CH<sub>3</sub>N<sub>3</sub>O<sub>2</sub>S in P-1, no. 2 by rVV10 => volume 11.2 Å³ per atom [measured: volume = 11.45 Å³/atom (120 K, diffraction)]